revM11 gives MgInBr2Cl (space group P4/mmm, no. 123) (+3% uniaxial strain along [110], other dimensions held) (remark: doubtful: the run may have ended in a false, metastable or unconverged electronic or spin state) a calculated band gap of 8.26 eV.
HSE predicts that Ba5Te3SSe (space group Cm, no. 8) has a calculated band gap of 2.36 eV.
rVV10 predicts that Ag2Pt5Cu (space group I4/mmm) has a calculated band gap of 0.00 eV.
When PtSi (Pnma) is measured, the band gap is 0 eV (B31, a metal, no gap). LDA predicts that MnP-type PtSi has a calculated band gap of 0.00 eV.
In the lab, LiInS2 (orthorhombic wurtzite-type (beta-NaFeO2 type), Pna21) shows a band gap of 3.72 eV (single crystal, 80 K, optical absorption edge). LDA predicts that LiInS2 (space group P-4m2, no. 115) has a calculated band gap of 1.66 eV.
HSE12 predicts that Sr2LuWO6 (space group C2/m, no. 12) (+6.75% shear strain between [100] and [010]) has a calculated band gap of 0.00 eV.
GGA-PBEsol gives LaLiZn2Al (space group Imm2) a calculated band gap of 0.00 eV.
HSE gives Ga2Al3P2Bi3 (space group R3m, no. 160) (on the lattice of Ga2Al3P2Sb3) a calculated band gap of 0.27 eV.